First-principles data

MoIr3 in P63/mmc, +2.4% biaxial strain in the (11-20) plane
functional: OFR2
computed electronic band gap: 0.00 eV

CuYZn5 in P4/mmm, #123
functional: r2SCAN+rVV10+SOC
computed electronic band gap: 0.00 eV

CN in Pnnm
functional: GLLB-SC
computed electronic band gap: 5.46 eV

AgHfMgZn in F-43m, #216
functional: PET-OMat-S (machine-learned potential)
remark: without LO-TO splitting
highest phonon wavenumber at q = 0 (without LO–TO splitting): 236 cm-1

rubidium hexachlorostannate(IV) in P-3m1, #164
functional: PET-OMat-S (machine-learned potential)
formation energy per atom: -1.65 eV atom⁻¹
expt.: Rb2SnCl6 (Fm-3m): formation enthalpy = -1529 kJ/mol (single crystal, 298 K)

TaOsP in P-62m
functional: DFT (PBEsol)
lowest zone-center optical phonon frequency (negative if imaginary): 79.97 cm-1

Cd2HgSe4Zn in Cm, #8, +1.6% equibiaxial strain in (001)
functional: DFT-LDA
strain energy: 2.745 meV atom⁻¹
average in-plane normal stress (+ tensile, − compressive): 1.038 GPa

bismuth(III) telluride in R3m, #160
functional: rVV10
total energy with respect to the R-3m structure: 16.82 meV atom⁻¹

LuSc2AlO6 in R3
functional: DFT (PBEsol)
elastic tensor component C33: 263.8 GPa
elastic tensor component C44: 88.87 GPa
frequency of the highest optical mode at Γ in the computed cell: 646.6 cm-1
energy of mixing ΔE_mix (reference states: LuSc3O6 and LuAl3O6, both in space group R3): 36.12 meV atom⁻¹
Poisson's ratio νH in the Hill approximation: 0.304
isotropic aggregate VP: 7.254 km/s

AlNbNi2 in P6_3/mmc, #194
functional: DFT (PBEsol)
formation energy per atom: -0.47 eV atom⁻¹

Ba2O3Zn in Immm, #71
functional: rigid-ion Morse (force field)
average volume per atom: 17.5 Å³/atom
expt.: Ba2O3Zn (C2/c): volume = 17.36 Å³/atom (diffraction)

Al3PSb2 in P3m1, #156
functional: DFT-LDA
computed smallest valence-to-conduction band gap at the same k-point: 0.191 eV

Bi2F8Hg in C2/m, #12
functional: HSE06 hybrid DFT
computed smallest valence-to-conduction band gap at the same k-point: 4.965 eV

O6Se2Sn in P2_1/c, #14, -2.4% equibiaxial strain in (100)
functional: DFT-LDA
computed smallest valence-to-conduction band gap at the same k-point: 3.702 eV

K2Tl3InBr6 in C2, +1% biaxial strain in the (001) plane
functional: r2SCAN meta-GGA
remark: without LO-TO splitting
highest phonon wavenumber at q = 0 (without LO–TO splitting): 125 cm-1

GeSiTa2Ti2 in P4mm, #99
functional: HISS+SOC
average volume per atom: 15.6 Å³/atom

Sn4Ge7Pb in P3m1
functional: r2SCAN meta-GGA
elastic tensor component C33: 122.2 GPa
elastic tensor component C44: 27.77 GPa
Poisson's ratio νH in the Hill approximation: 0.242
isotropic aggregate VP: 4.080 km/s
polycrystalline transverse sound velocity: 2.381 km/s
Debye temperature ΘD from the average sound velocity: 257.9 K

ZrSn2S2Se4 in P3m1, +2.4% uniaxial strain along [0001]
functional: r2SCAN+D3(BJ)
average volume per atom: 25.5 Å³/atom

MgO2Zn in I4_1/amd, #141, -1.6% [001] uniaxial strain
functional: rigid-ion Morse (force field)
average volume per atom: 9.2 Å³/atom

Cd3SeTe2 in P6_3mc, #186
functional: Stillinger-Weber (force field)
average volume per atom: 31.8 Å³/atom

cubic double perovskite Ba2O6ScTa
functional: r2SCAN meta-GGA
Hill-averaged shear modulus GH: 102.9 GPa
Young's modulus (Voigt–Reuss–Hill average): 255.3 GPa
elastic tensor component C11: 304.5 GPa
elastic tensor component C12: 93.51 GPa
elastic tensor component C44: 101.2 GPa

CaHgP2Sr in Cmc2_1, #36
functional: r2SCAN meta-GGA
calculated density: 5.213 g cm⁻³
mean nearest-neighbour distance: 2.756 Å
length of lattice vector a: 4.261 Å
unit cell dimension b: 16.84 Å
length of lattice vector c: 6.928 Å
Hg-site bond length averaged over the 4 nearest neighbours: 2.675 Å

C4CrNb3 in Pm-3m, #221
functional: r2SCAN meta-GGA
lowest zone-center optical phonon frequency (negative if imaginary): 194.7 cm-1

dicalcium pyrophosphate in C2/m, #12
functional: r2SCAN meta-GGA
electron effective mass: 0.53 m_0